## CrMnRuSb (space group F4̄3m, #216)
PBEsol+SOC results
remark: doubtful
magnetization M: 0.50 μB/atom

## EuZn₂Sn₂ (space group P4/nmm, #129)
HISS results
magnetization M: 1.40 μB/atom

## FeCo₄ (space group R3̄m, #166)
optB88-vdW results
magnetization M: 1.87 μB/atom
experimental value: Fe0.2Co0.8 (alloy): saturation moment per atom = 1.95 μB

## VGaO₃ (space group P6₃/mmc, #194)
GGA-PBEsol results
magnetization M: 0.40 μB/atom

## CrIrCo₂ (space group Cmcm, #63)
GGA-PBEsol results
magnetization M: 0.14 μB/atom

## CaFe₂Si₂ (space group I4/mmm, #139)
GGA-PBEsol results
magnetization M: 0.27 μB/atom

## rutile vanadium(IV) oxide
DFT-LDA results
magnetization M: 0.32 μB/atom

## Tl₂MnSnCl₆ (space group R3̄, #148)
PBEsol+SOC results
remark: not the ground state
magnetization M: 0.50 μB/atom

## Fe₅B₂ (space group Cmmm, #65), (100) slab, t_film = 7.2 Å
HSE results
magnetization M: 1.99 μB/atom

## Ni₈Cu₃ (space group C2/m, #12)
optPBE-vdW results
magnetization M: 0.34 μB/atom

## CoPt₃ (space group P4/mmm, #123)
DFT-LDA results
magnetization M: 0.69 μB/atom
experimental value: Co0.25Pt0.75 (Pm-3m): saturation moment per atom = 0.7 μB

## EuAu₂Ge₂ (space group Fmmm, #69)
GGA-PBEsol results
magnetization M: 1.36 μB/atom

## NaMnSi₂O₆ (space group C2/c, #15), (001) slab, t_film = 10.4 Å
GGA-PBEsol results
magnetization M: 0.40 μB/atom

## U₂PN₂ (space group I4/mmm, #139)
GGA-PBEsol results
magnetization M: 0.55 μB/atom

## NaCl-type neptunium monotelluride
r2SCAN-L results
magnetization M: 2.21 μB/atom

## TaRuO4 (space group I41md), (110) surface, 9.6 Å film
HSE results
magnetization M: 0.17 μB/atom

## Fe₃N₂ (space group Pnma, #62)
MGGAC results
magnetization M: 1.73 μB/atom

## MnAu₂Ag (space group I4̄m2, #119)
HSEsol results
magnetization M: 1.15 μB/atom

## VFe₂Sn₃ (space group Cmmm, #65)
GAM results
magnetization M: 0.93 μB/atom

## TiVRuSn (space group F4̄3m, #216), (110) slab, t_film = 11.1 Å
HSE12s results
magnetization M: 0.75 μB/atom

## trivanadium tetrasulfide (space group C2/m, #12), (110) slab, t_film = 9.2 Å
r²SCAN results
remark: not the ground state; doubtful
magnetization M: 0.52 μB/atom

## MnIr₃ (space group Pm3̄m, #221)
r²SCAN results
magnetization M: 0.57 μB/atom

## trimanganese dinitride (space group R3̄c, #167)
PBEsol+SOC results
magnetization M: 1.15 μB/atom

## TiPdIn (space group P6̄2m, #189), (101̄0) slab, t_film = 11.0 Å
GGA-PBEsol results
magnetization M: 0.14 μB/atom

## manganese monogermanide (space group P6/mmm, #191)
DFT-LDA results
magnetization M: 1.00 μB/atom
experimental value: MnGe (cubic B20 (FeSi type), P213): saturation moment per atom = 1 μB (ceramic, high-field magnetisation)

## Ti₃Ag₄ (space group I4/mmm, #139)
GGA-PBEsol results
magnetization M: 0.07 μB/atom

## TiHg, (101) surface slab, thickness ≈ 14 Å, Pd substituted for the outermost Hg
HSE results
remark: doubtful
magnetization M: 0.69 μB/atom

## ZrMnPt₂ (space group I4/mmm, #139), (100) slab, t_film = 8.0 Å
DFT-LDA results
magnetization M: 0.98 μB/atom

## Co3Ni2 (space group R-3m), (0001) surface, 10.0 Å film
r²SCAN results
magnetization M: 1.43 μB/atom

## TiAu₂ (space group I4/mmm, #139), (101) slab, t_film = 6.3 Å
HISS results
magnetization M: 0.42 μB/atom

## HfWTi₂O₈, (100) surface slab, ~10 Å thick ({100} of the parent tetragonal lattice), outermost O replaced by Se
HSE results
magnetization M: 0.22 μB/atom

## gadolinium orthotantalate (space group P2/c, #13), (010) slab, t_film = 10.9 Å
HSE results
magnetization M: 1.17 μB/atom